{"formula": "Nb3FeRu2", "sg": "Cmmm", "xc": "r²SCAN", "formation energy [eV/atom]": -0.19}
{"formula": "Ni₃In", "sg": "Pmmn, no. 59", "xc": "r²SCAN", "formation energy [eV/atom]": -0.04, "expt.": "Ni3In (P63/mmc): formation enthalpy = -47.1 kJ/mol (at 298 K)"}